Computed values

r²SCAN+rVV10 run on Zn5Se4S(11-20) [No. 160] finished: surface energy = 0.6 J/m²
r²SCAN run on Ag4LaSi2(151) [No. 65] finished: work function = 4.0 eV
r²SCAN run on SrZnBr4 [I41/a] finished: density = 4.33 g/cm³, energy above competing phases = 17 meV/atom, cohesive energy = 3.14 eV/atom
r²SCAN run on ZrLi2O3 [No. 12] finished: calculated band gap = 4.7 eV [experiment: ZrLi2O3 (C2/c): smallest direct gap = 5.5 eV (powder, UV-vis diffuse reflectance)]
r²SCAN run on BaPb [Cmcm] finished: shear modulus = 15 GPa, Young's modulus = 39 GPa
r²SCAN run on ZrOSe [No. 198] finished: net moment = 0.0 μB per atom
the bands' velocities (r²SCAN, with PBEsol's spin-orbit correction) run on Hf3SiC [No. 63] finished: plasma energy in r2SCAN, with any correction for spin-orbit coupling = 4.00 eV
r²SCAN run on Cs4P2Se9 [C2/c], (010) surface finished: ionization potential = 4.4 eV
r²SCAN run on Ag3MgSc4 [No. 47] finished: net moment = 0.0 μB per atom
r²SCAN+U run on Cu2BaO4 [No. 65] finished: shear modulus = 28 GPa, Young's modulus = 75 GPa
derived from AMSET without the carriers' screening of phonons (r²SCAN's bands fitted to HSE06's, with spin-orbit coupling), and from the phonons' Boltzmann equation (r²SCAN+rVV10) run on Sr4SeS3 [No. 12] finished: peak figure of merit with holes at 600 K for the lattice scaled from 300 K = 0.051
HSE run on Nb3LiO8 [No. 14] finished: electronic permittivity = 4.73, lowest optical vibration at Γ = 62 cm⁻¹, highest vibration at Γ, with the longitudinal shift = 936 cm⁻¹